Simulation summary

Compound & Space group & Case & measured & Method & Result \\
\hline
PtNi$_{3}$GeSi$_{3}$ & Pm, no. 6 & - & - & LDA & mean density of states in a window of roughly ±0.2 eV centred on E$_{F}$ 0.301 states/eV per atom \\
Ti$_{2}$HfCN$_{2}$ & Immm, no. 71 & - & - & PBE & mean density of states in a window of roughly ±0.2 eV centred on E$_{F}$ 0.336 states/eV per atom \\
TiHfCN & P3m1 & - & - & LDA (VWN) & mean density of states in a window of roughly ±0.2 eV centred on E$_{F}$ 0.570 states/eV per atom; mean Fermi velocity ⟨v$_{F}$⟩ 3.181 10⁵ m/s \\
Co$_{3}$NiAl$_{4}$ & R3, no. 146 & [11$\bar{2}$0] axis strained uniaxially by -1% & - & PBE & mean density of states in a window of roughly ±0.2 eV centred on E$_{F}$ 0.764 states/eV per atom; total energy per atom referenced to zero strain 0.700 meV/atom; axial stress under uniaxial loading (tensile positive) -1.746 GPa \\
AuInS$_{2}$ & P3m1, no. 156 & - & - & PBE+D3(BJ) & mean density of states in a window of roughly ±0.2 eV centred on E$_{F}$ 0.187 states/eV per atom; mean Fermi velocity ⟨v$_{F}$⟩ 3.858 10⁵ m/s \\
Li$_{3}$Zn & Fm$\bar{3}$m, no. 225 & using the Li$_{3}$Au cell parameters & - & PBEsol & mean density of states in a window of roughly ±0.2 eV centred on E$_{F}$ 0.443 states/eV per atom; mean Fermi velocity ⟨v$_{F}$⟩ 7.526 10⁵ m/s; isotropic shear modulus μ (Hill approximation) 10.40 GPa; VRH-averaged elastic modulus E 28.04 GPa; elastic constant C$_{11}$ 34.02 GPa; elastic constant C$_{12}$ 29.03 GPa \\
zinc blende niobium nitride & F$\bar{4}$3m, no. 216 & - & NbN (hexagonal epsilon-NbN, P63/mmc): shear modulus 200.5 GPa (ceramic, 300 K, ultrasonic interferometry), Poisson's ratio 0.272 (ceramic, 300 K, ultrasonic interferometry); NbN (hexagonal): Young's modulus 480 GPa & PBE & mean density of states in a window of roughly ±0.2 eV centred on E$_{F}$ 0.693 states/eV per atom; mean Fermi velocity ⟨v$_{F}$⟩ 3.721 10⁵ m/s; isotropic shear modulus μ (Hill approximation) 28.57 GPa; VRH-averaged elastic modulus E 82.28 GPa; energy relative to the WC-type phase 420.4 meV/atom; polycrystalline Poisson's ratio ν (Hill average) 0.440 \\
tetragonal molybdenum dioxide & - & - & - & PBE & mean density of states in a window of roughly ±0.2 eV centred on E$_{F}$ 0.304 states/eV per atom; spin polarization P close to the Fermi level 66.81 % \\
TaPtSi & F-43m & - & - & PBEsol & mean density of states in a window of roughly ±0.2 eV centred on E$_{F}$ 1.163 states/eV per atom; mean Fermi velocity ⟨v$_{F}$⟩ 2.674 10⁵ m/s \\
In$_{5}$Sn & C2/m, no. 12 & under biaxial strain of +1.5% in the (010) plane, other dimensions fixed & - & PBEsol & mean density of states in a window of roughly ±0.2 eV centred on E$_{F}$ 0.481 states/eV per atom; total energy per atom referenced to zero strain 3.374 meV/atom; direction-averaged in-plane stress σ$_{ip}$ (positive for tension) 1.331 GPa \\
RuPd$_{2}$Co$_{3}$Si$_{3}$ & Amm2, no. 38 & - & - & WC & mean density of states in a window of roughly ±0.2 eV centred on E$_{F}$ 0.872 states/eV per atom; spin polarization P close to the Fermi level -31.95 %; largest on-site spin moment 0.847 μB \\
Mo & Im-3m & - & - & r2SCAN & mean density of states in a window of roughly ±0.2 eV centred on E$_{F}$ 0.562 states/eV per atom; mean Fermi velocity ⟨v$_{F}$⟩ 8.380 10⁵ m/s \\